DFT results

At the PBE level, an ultrathin sheet of WTe$_{2}$ (tungsten ditelluride) (remark: without LO-TO splitting) shows a highest-frequency Γ mode without LO–TO splitting of 240 cm-1. In the lab, CoSi2 (C1, Fm-3m) shows a density of 4.98 g/cm³. At the PBEsol level, CoSi$_{2}$ (cobalt disilicide) (space group Cmce, no. 64) shows a D$_{calc}$ of 5.189 g/cm3, an average nearest-neighbour interatomic distance of 2.331 Å, a cell length a of 10.33 Å, a cell parameter along the b axis of 5.341 Å, a cell length c of 5.341 Å and an average distance from the Si site to its first coordination shell of 2.522 Å. At the LDA level, HfN (hafnium nitride) (space group P6$_{3}$/mmc, no. 194) shows a D(E) averaged from about 0.2 eV below to about 0.2 eV above E$_{F}$ of 0.257 states/eV per atom and an average Fermi velocity of 5.027 10⁵ m/s. At the PET-OMAD-S (machine-learned potential) level, AgO (space group P42/mmc) (-0.8% biaxial strain in the (001) plane) shows a lowest zone-center optical phonon frequency (negative if imaginary) of 112.5 cm-1. According to GFN1-xTB (tight binding), PbGeSi4N8 (space group R3m) has an electron effective mass m* of 0.52 m₀. According to PBE, Li$_{2}$AgAl$_{3}$O$_{6}$ (space group C2/m, no. 12) has an atomic volume of 9.5 Å³/atom. According to PBE, SnSiO$_{4}$ (space group P2$_{1}$, no. 4) (-0.5% (010) biaxial strain) has a calculated minimum vertical band gap of 2.726 eV. According to r2SCAN, cubic indium germanate (+0.5% (110) biaxial strain) has an energy difference ΔE with respect to the unstrained lattice of 0.572 meV/atom and an average in-plane stress (tensile positive) of 1.756 GPa. At the PBE level, TiCo$_{2}$Al (space group P4/mmm, no. 123) (+3% (110) biaxial strain) shows a calculated bandgap energy of 0.00 eV. According to rigid-ion Morse (force field), ZnSiO$_{3}$ (zinc metasilicate) (space group C2/m, no. 12) (-0.8% (010) biaxial strain) (remark: doubtful: it relaxed to a cell whose proportions differ from the given one's by over 8%) has an energy difference ΔE with respect to the unstrained lattice of 0.856 meV/atom and an average in-plane stress (tensile positive) of -1.553 GPa. In the lab, SiC (3C, F-43m) shows a smallest direct gap of 6.0 eV (298 K). At the GW (G₀W₀@PBE) level, 4H-silicon carbide (space group P6$_{3}$mc, no. 186) shows a calculated minimum vertical band gap of 4.288 eV. When PtSi (Pnma) is measured, the volume is 14.79 Å³/atom (diffraction). According to PW91, PtSi (platinum silicide) (space group P2$_{1}$3, no. 198) has an atomic volume of 15.3 Å³/atom. According to r2SCAN, NbTi$_{3}$O$_{8}$ (space group P2/m, no. 10) (-1% (010) biaxial strain) has a cell length a of 4.619 Å, a cell parameter along the b axis of 2.998 Å, a cell length c of 9.243 Å, a D$_{calc}$ of 4.730 g/cm3, an average nearest-neighbour interatomic distance of 1.962 Å and a d$_{min}$(O–first shell) of 1.938 Å. At the PBEsol level, TaNbO$_{5}$ (space group Pmc2$_{1}$, no. 26) (+1.2% (010) biaxial strain) shows a lowest zone-center optical phonon frequency (negative if imaginary) of 43.55 cm-1, an average ε$_{∞}$ of 4.189 and a direction-averaged n(0) of 2.047. At the EAM (force field) level, L10 AuCu (space group P4/mmm, no. 123) shows a lowest zone-center optical phonon frequency (negative if imaginary) of 148.2 cm-1. At the PBEsol level, InAl$_{3}$P$_{2}$As$_{2}$ (space group Fmm2, no. 42) shows an atomic volume of 22.8 Å³/atom.